Calculated properties

According to r²SCAN, Cd2CrO4 (Fmmm) (remark: not the ground state) has a largest spin moment on one atom of 1.825 μB. As measured, As1 Nb1 (I41md) has a volume of 17.39 Å³/atom (diffraction). According to SevenNet-0 (machine-learned potential), tetragonal As1 Nb1 (#109) has a volume of 18.0 Å³ per atom. At the PET-MAD-S 1.6 (machine-learned potential) level, wurtzite GaAs (#186) shows a lowest optical phonon at the zone centre (negative if imaginary) of 64.20 cm⁻¹. At the CHGNet 0.3.0+D3(BJ) (machine-learned potential) level, a two-dimensional (2D) nanosheet of Mo1 S4 W1 (in-plane εxx = εyy = -1.5%) shows an energy relative to the unstrained cell of 5.724 meV/atom and a mean in-plane stress, positive in tension of -2.274 N/m. In experiments on unstrained Cu6Sn5 (C2/c), the band gap is 0 eV (metallic, no gap). At the r²SCAN level, Cu6Sn5 (C2/c) (+3% biaxial strain in the (001) plane) shows a calculated band gap of 0.00 eV. According to PBEsol, hexagonal Ag1 Co1 (#187) has a density of states within about 0.2 eV of the Fermi level of 1.141 states/eV per atom, a mean Fermi velocity of 2.999 10⁵ m/s, a spin polarisation near the Fermi level of -73.17 % and a largest spin moment on one atom of 1.778 μB. According to PET-OMat-S (machine-learned potential), orthorhombic Co1 Pb4 Y2 Zn4 (#25) ((010)-plane biaxial strain: +1%) has an energy relative to the unstrained cell of 1.182 meV/atom and a mean in-plane stress, positive in tension of 0.807 GPa. At the PBEsol level, trigonal Al1 Ga1 In1 N3 (#156) shows a volume of 12.4 Å³ per atom. Experiment gives Ni (Fm-3m) a shear modulus of 80 GPa, a Young's modulus of 214 GPa (293 K) and a C11 of 250 GPa (single crystal, 298 K, demagnetised). At the PBEsol level, fcc Ni shows a density of states at the Fermi level of 1.611 states/eV per atom, a mean Fermi velocity of 3.047 10⁵ m/s, a spin polarisation near the Fermi level of -79.24 %, a shear modulus (Hill average) of 109.9 GPa, a Young's modulus (Hill average) of 284.0 GPa and an elastic constant C11 of 317.5 GPa. At the LAK level, tetragonal Ge1 Ir1 Ru1 Si1 (#99) shows a volume of 13.9 Å³ per atom. At the GW (G0W0 from PBE) level, monoclinic Ge3 Se4 Sn1 (#6) ([010] axis strained uniaxially by +1.5%) shows a calculated band gap of 0.85 eV. According to PBE, rhombohedral In2 P1 Sb1 (#160) (at p = 1 GPa) (remark: doubtful) has a density of states within about 0.2 eV of the Fermi level of 0.060 states/eV per atom.